DFT results

[r²SCAN] Sc2Ir2O7 (Fd-3m): volume = 11 Å³ per atom
[r²SCAN] MgSc8SiS10 (P-1): volume = 20 Å³ per atom
[r²SCAN] K5Mo4SbO16 (C2/c): volume = 17 Å³ per atom
[r²SCAN] Tl4Al6SiO13 (I-4c2): volume = 16 Å³ per atom
[r²SCAN] intermetallic Rh4CuZn5 (P4/m): volume = 13 Å³ per atom
[r²SCAN] Rh2MnSi (rhodium manganese silicide) (Fm-3m): volume = 13 Å³ per atom
[r²SCAN] SrBe2WN4 (strontium beryllium tungsten nitride) (P31c): volume = 13 Å³ per atom
[r2SCAN+U] LiAlO2 (I-42d): volume = 10 Å³ per atom [experiment: LiAlO2 (P41212): volume = 10.43 Å³/atom (345 K, diffraction)]
[r²SCAN] ScTa4C4 (scandium tantalum carbide) (I4/m): volume = 13 Å³ per atom
[r²SCAN] MnNiSi (manganese nickel silicide) (F-43m): volume = 14 Å³ per atom
[r2SCAN+rVV10] KAcTe2 (R-3m): volume = 41 Å³ per atom
[PBEsol] Nb31C32 (Pm-3m): volume = 11 Å³ per atom
[r²SCAN] Ni9Sb8 (P-6m2): volume = 17 Å³ per atom
[r2SCAN+rVV10] Mg3GeS4 (Cmmm): volume = 18 Å³ per atom
[r2SCAN+rVV10] BaAgScTe3 (Cmcm): volume = 30 Å³ per atom
[r²SCAN] NaCo2As2 (I4/mmm): volume = 17 Å³ per atom